Computed values

ilmenite NbNaO3 by PBE (remark: doubtful: it includes the strain energy of another functional's geometry) => heat of formation -2.48 eV per atom [measured: NbNaO3 (orthorhombic perovskite, Pbcm): formation enthalpy -1299 kJ/mol (powder, 298 K, oxide melt solution calorimetry with thermochemical cycle)]
FeMg2SrH8 (P-3m1, No. 164), V_H[0] (next to 1 Fe), 36 atoms per supercell by PBE => mean outward relaxation of the nearest neighbours around the defect 0.005 Å, displacement d_max of the most displaced host atom 0.122 Å
Ir3CaSrO8 (R3m, No. 160), N_O (site 3 of 4), site fraction 1/16 by r2SCAN (remark: doubtful: it includes the strain energy of another functional's geometry) => energy of substitution 3.06 eV
Ga4Al2As5N (Pm) by r2SCAN => lattice parameter a 6.697 Å, b 3.859 Å, length of lattice vector c 9.430 Å
ZnSiO3 (C2/m, No. 12), V_Si[0], 30-atom host supercell, chemical potentials taken from the elemental phases by PBE => formation energy 12.77 eV
SnGeS2 (Cm), (010) surface, 3.9 Å film by r2SCAN => E_vac − E_CBM 3.71 eV
MgZn3O4 (Pm), neutral Mg vacancy, 32-atom cell, from the pure elements by MACE-MPA-0 (machine-learned potential) => formation energy 6.70 eV
YMg4Ba (P-6m2, No. 187) by PET-MAD-S 1.6 (machine-learned potential) => atomic volume 30.0 Å³ per atom
ordered Sc0.2In0.4Al0.4N (R3m, No. 160) by PBEsol => bulk modulus B_0 158 GPa
WMoS4, sheet by rSCAN => E_vac − E_VBM 5.95 eV
WSSe (R3m), sheet, 4 layers by PBE+D3(BJ) => average distance from each atom to its closest neighbor 2.454 Å, vertical height h between the lowest and highest atoms 21.95 Å, mean spacing of neighbouring layers 6.228 Å
Bi2Te3 (R-3m), sheet, 1 layer by LDA => E_vac − E_CBM 4.60 eV [measured: Bi2Te3 (R-3m): electron affinity 5.2 eV]
PdPtSi2 (P2_1/m, No. 11), (010) facet, 3.6 Å thick film by PBE => E_surf 1.14 J/m2
Pt2GeSi (Pmn21) by PBEsol => lattice parameter a 3.622 Å, b 5.702 Å, length of lattice vector c 5.996 Å, density 13.17 g/cc, average distance from each atom to its closest neighbor 2.457 Å, shortest interatomic contact 2.418 Å
Mo2SeTe3 (Pmn21), sheet, 1 layer by HSE06 (remark: doubtful) => E_vac − E_VBM 5.14 eV
AlTi2N MAX phase, (11-20) facet, 4.5 Å thick film by r2SCAN => mean density of states in a window of roughly ±0.2 eV centred on E_F 0.495 states/eV per atom
ordered Al0.25In0.5Ga0.25P (Pm, No. 6) by LDA (remark: doubtful: it includes the strain energy of another functional's geometry) => enthalpy of mixing ΔH_mix from the Pm end members In3GaP4 and Al3GaP4 -2.894 meV per atom
TiVSi4 (F222), (110) surface, 6.1 Å film by PET-OMat-S (machine-learned potential) => E_surf 2.35 J/m2
ZnO, (110)-cut slab, ca. 10 Å thick, outermost zinc exchanged for nickel by PBE => average distance from each atom to its closest neighbor 1.926 Å, vertical height h between the lowest and highest atoms 7.967 Å, first-neighbor distance from a substitutional site to the film's host atoms 1.802 Å
ZrCu2MgC2 (P4/mmm, No. 123) by RPBE => mean density of states in a window of roughly ±0.4 eV centred on E_F 0.484 states/eV per atom
ordered ZrSi0.5Ge0.5O4 (I-4, No. 82) by PBEsol => calculated bandgap energy 4.08 eV
Ag by PBEsol => mean density of states in a window of roughly ±0.4 eV centred on E_F 0.277 states/eV per atom, Hill-averaged shear modulus G_H 35.59 GPa, modulus of elasticity (Hill average) 97.10 GPa, C11 144.6 GPa, C12 106.6 GPa, C44 54.09 GPa [measured: shear modulus 30.3 GPa (fcc), Young's modulus 83 GPa (polycrystal, annealed, commercial purity), C11 124 GPa (single crystal, 300 K), C12 90.7 GPa (fcc, single crystal, 298 K), C44 46.1 GPa (A1, single crystal, 298 K, adiabatic)]
Zn2AsBr (R3m) by LDA => heat of formation -0.39 eV per atom
SbAs4 (C2/m, No. 12), As_i[0], 30-atom supercell, Sb-rich conditions by MACE-MPA-0 (machine-learned potential) (remark: doubtful: it relaxed to a cell whose proportions differ from the given one's by over 8%) => formation energy 1.71 eV
MgCuO3 (R-3), (0001) surface, 4.6 Å film by PBE => largest local magnetic moment (spin contribution) 0.420 μB
ordered CoNiAs1.5P0.5 (Pmm2, No. 25) by PBE => mean density of states in a window of roughly ±0.4 eV centred on E_F 0.649 states/eV per atom
AgCuS (Cmcm), Ni substituting for Cu, 1 in 8 by PBE => calculated energy gap between occupied and unoccupied states 0.000 eV
rutile TiO2 (P4_2/mnm, No. 136) by PBEsol+U => atomic volume 10.6 Å³ per atom [measured: volume 10.40 Å³/atom (diffraction)]
TiZrHfN3 (I4mm, No. 107) by PBE => mean density of states in a window of roughly ±0.4 eV centred on E_F 0.364 states/eV per atom
PbSiAs2 (R3m, No. 160), nanosheet, 2-layer slab by PBE+D3(BJ) => cleavage energy 0.28 J/m2
PtPd3Te4 (P-3m1, No. 164), (10-10) facet, 10.8 Å thick film by SevenNet-0 (machine-learned potential) => E_surf 0.14 J/m2
sphalerite (ZnS), (110) facet, 15.4 Å thick film by LAK (remark: doubtful: it includes the strain energy of another functional's geometry) => E_surf 0.59 J/m2